Simulation summary

ordered Zr0.25Ti0.75Si in Pmmm, orthorhombic, +2% uniaxial strain along [100] by SevenNet-l3i5 (machine-learned potential) => strain-induced change in total energy 0.357 meV per atom, stress along the uniaxial loading direction (positive for tension) 0.310 GPa
Hf2SSe2Te in P3m1, trigonal, P3m1 order with 10% unlike pairs by PBE+D3(BJ) => cell volume per atom 25 Å^3/atom
Ni3GeSi2 in Pm, +2% uniaxial strain along [001] by DFT (PBEsol) (remark: doubtful: the k-mesh, or the interpolation on it, may be too coarse) => strain-induced change in total energy 1.049 meV per atom, stress along the uniaxial loading direction (positive for tension) 1.372 GPa
cubic ZrO2 in Fm-3m by PET-OMat-S (machine-learned potential) => wavenumber of the lowest-lying optical phonon at the Brillouin zone centre (negative if imaginary) 224.5 cm⁻¹
Sc2Ti2O7 in C2/m, monoclinic, +0.75% uniaxial strain along [100] by DFT (PBEsol) => cell volume per atom 13 Å^3/atom
HfNbO4 in P-4m2, tetragonal, -4.5% uniaxial strain along [100], other dimensions held by DFT (PBEsol) => near-Fermi-level density of states (DOS, window half-width ≈ 0.2 eV) 0.687 states/eV per atom, stress along the uniaxial loading direction (positive for tension) -18.97 GPa
PdCuAuBi in F-43m, cubic, at 5 GPa by DFT-LDA => near-Fermi-level density of states (DOS, window half-width ≈ 0.2 eV) 0.253 states/eV per atom, ⟨v_F⟩ 8.986 10⁵ m/s
SbVBr8 in P2, monoclinic, -1.5% biaxial strain in the (010) plane by PBE+D3(BJ) (remark: doubtful: the gap is so narrow that the bands may be inverted) => CBM effective mass 0.87 m_0
h-BN in P63/mmc, -2.4% uniaxial strain along [11-20] by GW (G0W0 from PBE) => calculated lowest direct bandgap 4.979 eV [lab value: BN (hexagonal (layered), P63/mmc): smallest direct gap = 6.42 eV (film, 300 K, photocurrent excitation spectroscopy)]
CoCuGe2 in Pmn21, orthorhombic, -1% biaxial strain in the (100) plane by SevenNet-0 (machine-learned potential) => cell volume per atom 14 Å^3/atom
2H-MoTe2, +1.5% biaxial strain in the (0001) plane by GLLB-SC (remark: doubtful) => CBM effective mass 0.54 m_0
alpha-LiAlO2, +1% uniaxial strain along [0001] by DFT (PBEsol) => wavenumber of the lowest-lying optical phonon at the Brillouin zone centre (negative if imaginary) 244.7 cm⁻¹